First-principles data

tetragonal MoTa2HfC4 (#119) was studied in PET-MAD-S 1.6 (machine-learned potential), where its heat of formation equals -0.63 eV/atom.
Within LDA, tetragonal Sc4AsTe3(1 0 0) surface (#139) (11.4 Å thick film) is found to have a vacuum work function of 3.74 eV.
As measured, CuGaO2 (R-3m) has a band gap of 2.55 eV (powder, optical absorption). α-copper gallium oxide was studied in DD-PBE0, where its calculated largest gap near E_F equals 2.569 eV and its calculated energy gap between occupied and unoccupied states equals 2.569 eV.
Within vdW-DF3-opt1, tetragonal Ru2V3 (#123) is found to have an electronic density of states near the Fermi level (within about 0.2 eV) of 1.156 states/eV per atom.
Bi substituting for Sn (site 2 of 3) in La2Pt3AgSn4 (P-4m2) (1 in 16) was studied in HSE06, where its electronic density of states near the Fermi level (within about 0.4 eV) equals 0.366 states/eV per atom.
tetragonal Ag3Y2Ba (#123) was studied in HSE06, where its electronic density of states near the Fermi level (within about 0.2 eV) equals 0.583 states/eV per atom.
Within TPSS, a W atom occupying a Mo lattice site (W_Mo) in cubic Cr4MoNb (#216) (substitution level 1/4) is found to have an electronic density of states near the Fermi level (within about 0.4 eV) of 1.267 states/eV per atom.
A Ru atom occupying a Ta lattice site (Ru_Ta) (site 1 of 3) in hexagonal tantalum diselenide (#187) (substitution level 1/16) was studied in optB88-vdW (remark: doubtful: the cells may differ in a second way, such as a distortion that only some of them made, so their differences needn't come from the stated change), where its electronic density of states near the Fermi level (within about 0.4 eV) equals 0.542 states/eV per atom.
The (100) surface of Mg2ZrRh (I4/mmm) (8.6 Å film) was studied in HISS (remark: doubtful: it includes the strain energy of another functional's geometry), where its surface energy γ equals 1.35 J/m².
Within HSE06, N substituting for O (next to 1 As and 3 H) in NaH4AsO5 (P21/m) (5% N) (remark: doubtful: the cells may differ in a second way, such as a distortion that only some of them made, so their differences needn't come from the stated change) is found to have a calculated largest gap near E_F of 4.111 eV, a calculated energy gap between occupied and unoccupied states of 1.447 eV and a largest atomic spin magnetic moment of 0.549 μB.
trigonal Bi2AcLi2Rb (#164) was studied in BEEF-vdW, where its calculated E_gap equals 0.73 eV.
ZnAl2Se4 (Fd-3m) was studied in PBEsol, where its Voigt–Reuss–Hill shear modulus equals 36.18 GPa, its isotropic Young's modulus in the Voigt–Reuss–Hill (VRH) scheme equals 93.41 GPa, its elastic stiffness coefficient c11 equals 101.8 GPa, its elastic stiffness coefficient c12 equals 60.75 GPa, its elastic stiffness coefficient c44 equals 52.86 GPa and its Voigt-Reuss-Hill Poisson ratio ν_VRH equals 0.291.